L21 Mn2VGa
functional: SCAN
magnetic moment per atom: 1.13 μB/atom
lab value: saturation moment per atom 0.415 μB (L2_1)

orthorhombic La2ZrS5 in Pnma, orthorhombic, on the r2SCAN structure
functional: HSE
theoretical band gap: 1.87 eV

tetragonal Cr5Ge3 in I4/mcm, tetragonal
functional: BLYP
remark: in its own antiferromagnetic order
magnetic moment per atom: 0.00 μB/atom

InAlP2 in I-42d, on the r2SCAN structure
functional: DD-RSH-CAM with spin-orbit coupling
theoretical direct gap E_g^dir: 2.45 eV
lab value: Al0.5In0.5P (alloy, F-43m): smallest direct gap 2.69 eV (film, 5 K)

orthorhombic CaMgSi in Pnma, orthorhombic
functional: revTPSS
E_f: -0.49 eV/atom

RuB2-type OsB2
functional: PBE0
E_f: -0.28 eV/atom

tetragonal Hf3Si2 in P4/mbm, tetragonal
functional: optB86b-vdW
E_f: -0.80 eV/atom

LiI in Fm-3m
functional: BLYP
shear modulus of a randomly oriented polycrystal: 8.27 GPa
tensile modulus (isotropic): 21.3 GPa
polycrystalline Poisson's ratio ν: 0.288
second-order elastic constant C11: 22.1 GPa
second-order elastic constant C12: 14.1 GPa
second-order elastic constant C13: 14.1 GPa
lab value: shear modulus 10.89 GPa (rock salt, single crystal, 295 K, Hill average of single-crystal constants, ultrasonic pulse), Young's modulus 27.45 GPa (NaCl structure, polycrystal, 298 K, Voigt-Reuss-Hill average of single-crystal constants, from single-crystal elastic constants), Poisson's ratio 0.262 (NaCl structure, polycrystal, 298 K, Voigt-Reuss-Hill average of single-crystal constants, from single-crystal elastic constants), C11 28.5 GPa (300 K), C12 14.21 GPa (NaCl type, single crystal, 295 K)

BaNd2ZnO5 in I4/mcm
functional: GGA-PBE
optical dielectric constant: 4.80

cubic ZnTe in F-43m, cubic
functional: r²SCAN
lattice constant a: 6.116 Å
lab value: a = 6.101 Å

anatase TiO2 in I4_1/amd, tetragonal
functional: PBE+D3
theoretical band gap: 2.10 eV
lab value: band gap 3.2 eV (anatase)

PbB4O7 in Pmn21
functional: PBE0
theoretical direct gap E_g^dir: 7.02 eV

PdCrO2 in R-3m
functional: PBE0
E_f: -1.66 eV/atom

TiAl3-type TaPd3
functional: DFT-LDA
magnetic moment per atom: 0.00 μB/atom

cubic FeCr2O4 in Fd-3m, cubic
functional: vdW-DF3-opt2
E_f: -1.86 eV/atom
lab value: formation enthalpy -341.9 kcal/mol (298 K)

NbAu2 in P6/mmm
functional: BEEF-vdW
volume: 17.9 Å³ per atom
lab value: volume 16.69 Å³/atom (diffraction)

rock-salt MnO in Fm-3m, cubic
functional: r²SCAN
remark: in its own antiferromagnetic order
magnetic moment per atom: 0.00 μB/atom

trigonal Zn3In2S6 in P3m1, trigonal
functional: revPBE+D3
theoretical direct gap E_g^dir: 0.25 eV
lab value: band gap 2.8 eV (optical absorption)

α-Al2O3, on the r2SCAN structure
functional: r2SCAN with spin-orbit coupling
theoretical band gap: 7.13 eV
lab value: band gap 9.25 eV (sapphire)

triclinic K2B4O7 in P-1, triclinic
functional: vdW-DF3-opt2
theoretical direct gap E_g^dir: 4.82 eV

trigonal Mn2ZnAs2 in P-3m1, trigonal
functional: LAK
E_f: -0.28 eV/atom

orthorhombic CuFe2S3
functional: GGA-PBEsol
remark: it relaxed far from the starting structure
volume: 14.8 Å³ per atom
lab value: volume 18.68 Å³/atom (diffraction)

cubic diamond (C)
functional: r2SCAN0
incompressibility: 479 GPa
lab value: bulk modulus 442 GPa (diamond)

chalcopyrite ZnSnAs2
functional: BLYP
incompressibility: 44 GPa